With r²SCAN, we obtain for ordered Ga₀.₅Al₀.₅N (P3m1, No. 156) a computed widest gap near the Fermi level of 3.544 eV and a computed gap between filled and empty levels of 3.544 eV.
With BLYP, we obtain for Nᵢ (q = 0) in YScInN₃ (P3m1, No. 156) (24-site supercell) a computed widest gap near the Fermi level of 0.333 eV and a computed gap between filled and empty levels of 0.000 eV.
Calculations on N substituting for S in Ge2STe (R3m) (25% N) with MS2 yield a computed widest gap near the Fermi level of 0.339 eV and a computed gap between filled and empty levels of 0.000 eV.
With r²SCAN, we obtain for O_{N} (site 2 of 4) in ordered Sc₀.₈₇₅Al₀.₁₂₅N (C2/m, No. 12) (site fraction 1/16) a computed widest gap near the Fermi level of 0.624 eV and a computed gap between filled and empty levels of 0.000 eV.
Experimentally, SnO2 (Pbcn) has a band gap of 3.74 eV (film, optical transmission). With r2SCAN+D3(BJ), we obtain for F_{O} in α-PbO2-type SnO₂ (3.12% F substitution) a computed widest gap near the Fermi level of 1.880 eV and a computed gap between filled and empty levels of 0.000 eV.
Calculations on Ge3Si5 (P3m1) with HSE06@PBE yield a computed widest gap near the Fermi level of 0.808 eV and a computed gap between filled and empty levels of 0.808 eV.
With PBEsol, we obtain for P_{Si} (site 4 of 6) in Si₆Ge₅Sn (P3m1, No. 156) (site fraction 1/18) a computed widest gap near the Fermi level of 0.364 eV and a computed gap between filled and empty levels of 0.000 eV.
Calculations on ordered ZnSn₀.₅Ge₀.₅O₃ (R3, No. 146) with PBE+D3 yield a computed widest gap near the Fermi level of 1.166 eV and a computed gap between filled and empty levels of 1.166 eV.
With HSE06, we obtain for In_{P} (q = 0) in CuPt-ordered InP₀.₅As₀.₅ (28-site supercell) a computed widest gap near the Fermi level of 0.532 eV, a computed gap between filled and empty levels of 0.052 eV and a largest spin moment on one atom of 0.002 μB.
Calculations on a neutral Hf-on-Zr antisite in HfZrO4 (P21/m) (24-atom cell) with r2SCAN+rVV10 yield a computed widest gap near the Fermi level of 4.870 eV and a computed gap between filled and empty levels of 4.870 eV.
In experiments on undoped InP (cubic (-43m), F-43m), the band gap is 1.35 eV. Calculations on Oᵢ (q = 0) in cubic InP (F4̄3m, No. 216) (32-site supercell) with RPBE+D3 yield a computed widest gap near the Fermi level of 0.800 eV and a computed gap between filled and empty levels of 0.800 eV.
Calculations on As_{P} (site 4 of 6) in ordered Ga₀.₁₂₅Al₀.₈₇₅P (Pm, No. 6) (site fraction 1/16) with r2SCAN+D3(BJ) yield a computed widest gap near the Fermi level of 2.072 eV and a computed gap between filled and empty levels of 2.072 eV.